- Si-I, P = 6 GPa: DFT-PBE V/N 19 Å3/atom [lab value: Si (Fd-3m) at ambient pressure: volume = 20.02 Å³/atom (298 K, diffraction)]
- anatase TiO2: WC V/N 11 Å3/atom [lab value: volume = 11.36 Å³/atom (diffraction)]
- cubic HfNiSi (F-43m), P = 4 GPa: DFT-PBE V/N 16 Å3/atom
- D022 TiAl3 (I4/mmm): DFT (r2SCAN) V/N 16 Å3/atom
- wurtzite GaN (P63mc): GFN1-xTB (tight binding) V/N 13 Å3/atom [lab value: volume = 11.52 Å³/atom (diffraction)]
- wulfenite (PbMoO4): DFT (LDA) V/N 14 Å3/atom [lab value: volume = 14.88 Å³/atom (diffraction)]
- zinc-blende CdTe (F-43m), +1.5% biaxial strain in the (001) plane: DFT-PBEsol V/N 35 Å3/atom [lab value: unstrained CdTe (F-43m): volume = 34.01 Å³/atom (diffraction)]
- hcp Re, P = 2 GPa: DFT-PBE V/N 15 Å3/atom [lab value: Re (P63/mmc) at ambient pressure: volume = 14.71 Å³/atom (diffraction)]
- trigonal TiSiC2 (P3m1): DFT (LDA) V/N 11 Å3/atom
- LiIr (P-6m2): DFT (LDA) V/N 13 Å3/atom [lab value: volume = 13.36 Å³/atom (diffraction)]
- tetragonal B2NAs (P-4m2), (001)-plane biaxial strain: +1%: DFT (LDA) V/N 9 Å3/atom
- antifluorite Rb2S, uniaxially strained by +0.75% along [001]: PET-MAD-S 1.6 (machine-learned potential) V/N 39 Å3/atom [lab value: unstrained Rb2S (Fm-3m): volume = 37.31 Å³/atom (diffraction)]